First-principles data

With GFN1-xTB (tight binding), we obtain for RuCo2NiSi8 (R3m) (uniaxial strain ε = -3% along [1-100]) a volume of 14.6 Å³/atom.
With LAK, we obtain for GeGa2Te4 (I-4m2) a density of states within about 0.2 eV of the Fermi level of 0.480 states/eV per atom.
Calculations on LiAgS2 (Pnnm) with optB88-vdW yield a mean electron mass of 0.49 m_e.
Calculations on Mg2HfZrO6 (P4/mmm) with WC yield a calculated band gap of 0.79 eV.
Calculations on a 2D sheet of BeSiCSe (at the lattice parameters of BeSiCTe) with DFT (r2SCAN) (remark: doubtful) yield an ionization energy of 5.46 eV.
With PET-MAD-S 1.6 (machine-learned potential), we obtain for K3SI (R3) a volume of 43.1 Å³/atom.
With PET-OMAD-S (machine-learned potential), we obtain for ordered CdS0.5Se0.5 (Cm) (Cm chemical order, 44% hetero-pairs) a volume of 26.4 Å³/atom.
With r2SCAN+SOC, we obtain for cubic strontium tin oxide (Pm-3m) (16 GPa) a mean electron mass of 0.27 m_e.
With Stillinger-Weber (force field), we obtain for CdHgZn2S4 (P3m1) (P3m1 chemical order, 40% hetero-pairs) a volume of 22.2 Å³/atom.
With DFT (PBE), we obtain for ordered Ge0.5Si0.5O2 (P2_1) ((001) biaxial strain, ε∥ = +1.5%, ε⊥ = 0) a mean electron mass of 0.58 m_e.
Calculations on BAlN2 (P-4m2) ((001)-plane biaxial strain: -1.5%) with GW (G₀W₀@PBEsol) yield a calculated band gap of 4.64 eV.
Calculations on ordered GaP0.5As0.5 (P3m1) (under +3% shear between [11-20] and [1-100]) with GFN1-xTB (tight binding) (remark: without LO-TO splitting) yield a top optical phonon of 301 cm-1.
With LDA+U, we obtain for rutile TiO2 (P42/mnm) a bulk modulus of 241 GPa. When it is measured, the bulk modulus is 222 GPa (rutile, 298 K).
With MACE-MPA-0 (machine-learned potential), we obtain for α-gallium(III) phosphate a volume of 13.8 Å³/atom. As measured, it has a volume of 12.74 Å³/atom (293 K, diffraction).
With DFT (PBE), we obtain for L21 YCu2In a volume of 18.6 Å³/atom. In the lab, it shows a volume of 17.98 Å³/atom (diffraction).
With DFT (PBEsol), we obtain for PtNi3GeSi3 (Pm) (uniaxially strained by +3% along [100], zero transverse strain) a density of states within about 0.2 eV of the Fermi level of 0.294 states/eV per atom and a uniaxial stress, positive in tension of 8.125 GPa.
With PBE+D3(BJ), we obtain for HfSSe (P3m1) ((0001)-plane biaxial strain: +1%) an energy relative to the unstrained cell of 1.705 meV/atom and a mean in-plane stress, positive in tension of 1.485 GPa.
Calculations on TaWMo3Cu (R3m) with EAM (force field) yield a volume of 16.1 Å³/atom.
With GW (G₀W₀@PBE), we obtain for α-GeSe (Pnma) (+1.5% uniaxial strain along [001]) a calculated smallest direct gap of 1.186 eV. Experiment gives unstrained GeSe (orthorhombic layered, Pnma) a smallest direct gap of 1.21 eV (300 K, photoreflectance).
Calculations on NaMnZrF7 (Cmcm) with PBE+U yield a volume of 15.0 Å³/atom.
With PBE+D3(BJ), we obtain for cubic aluminium antimonide a static permittivity of 12.9. Experiment gives it a static permittivity of 11 (300 K).
Calculations on Na2Mn2PAs (P4mm) (spins alternating (110) planes) with revPBE yield a net moment of 0.00 μB/atom.
With GW (G₀W₀@PBE), we obtain for Ca2H3NO6 (P-62m) a calculated smallest direct gap of 6.867 eV.
Calculations on ordered Ge0.9Si0.1 (R3m) with DFT (r2SCAN) (remark: doubtful) yield a mean electron mass of 0.05 m_e.